Simulation summary

## Se5 Y6 Zn1 in C2/m, (010) facet, 18.2 Å film
HSE06 results
calculated band gap Eg: 0.00 eV

## Fe7 Si1 in I4/mmm, (100) facet, 3.9 Å film
PBEsol results
calculated band gap Eg: 0.00 eV

## Co2 Ge2 Zr1 in I4/mmm
HISS+SOC results
calculated band gap Eg: 0.00 eV

## Ag3 Sn1 in Imm2, (100) facet, 9.4 Å film
HSE06 results
calculated band gap Eg: 0.00 eV
observed: bulk Ag3 Sn1 (Pmmn): band gap 0 eV (a metal, no gap)

## Ca1 F8 Mg3 in Immm
r2SCAN results
calculated band gap Eg: 7.75 eV

## BaSbAs in P21/m, (010) surface, 6.4 Å film
PBEsol results
calculated band gap Eg: 0.00 eV

## La1 Mg1 N1 O1 in Pca2_1, (100) facet, 5.7 Å film
PBEsol results
calculated band gap Eg: 1.65 eV

## Bi3 K4 S4 Sb1 Se4 in Cm
HSE06 results
calculated band gap Eg: 1.63 eV

## Al3 Pt1 in Pnma, (100) facet, 10.2 Å film
HSE06 results
calculated band gap Eg: 0.00 eV

## Lu3NbO7 in Cmcm
HSE06 results
calculated band gap Eg: 4.38 eV
observed: Lu3NbO7 (alloy, Fm-3m): band gap 3.8 eV (absorption edge in optical transmission)

## Mo1 Nb1 W3 in Fmm2, (010) facet, 9.0 Å film
rev-vdW-DF2 results
calculated band gap Eg: 0.00 eV

## Sc5 Sn1 Te5 in C2/m
HSE12s results
calculated band gap Eg: 0.00 eV

## Li1 Se2 Tl1 in I-42d, (110) facet, 6.3 Å film
HSE06 results
calculated band gap Eg: 2.14 eV

## Ir1 Pt1 Si2 Y1 in P4/nmm, (100) facet, 10.2 Å film
r²SCAN+D3(BJ)-ATM results
calculated band gap Eg: 0.00 eV

## Hf3Zn2 in P4/mmm, (101) surface, 6.3 Å film
HISS results
calculated band gap Eg: 0.00 eV

## O6 Sb1 Sc1 Sr2 in P2_1/c, (010) facet, 8.5 Å film
WC results
calculated band gap Eg: 2.26 eV